DFT results

Calculations on MnCoNi6 in Pmm2 with PET-OMat-S (machine-learned potential) yield an enthalpy of formation of -0.04 eV/atom.

Calculations on Ag2SnBr6 in Fm-3m with GGA-PBE yield an enthalpy of formation of -0.38 eV/atom.

Calculations on ZnTe in P6422 with GGA-PBE yield an enthalpy of formation of -0.31 eV/atom. Measurements on ZnTe (F-43m) find a formation enthalpy of -119.2 kJ/mol, or -0.6177 eV/atom (experimental value from handbooks).

Calculations on CsHf2P2 in I4/mmm, No. 139 with GGA-PBEsol (remark: doubtful: it includes the strain energy of another functional's geometry) yield an enthalpy of formation of -0.73 eV/atom.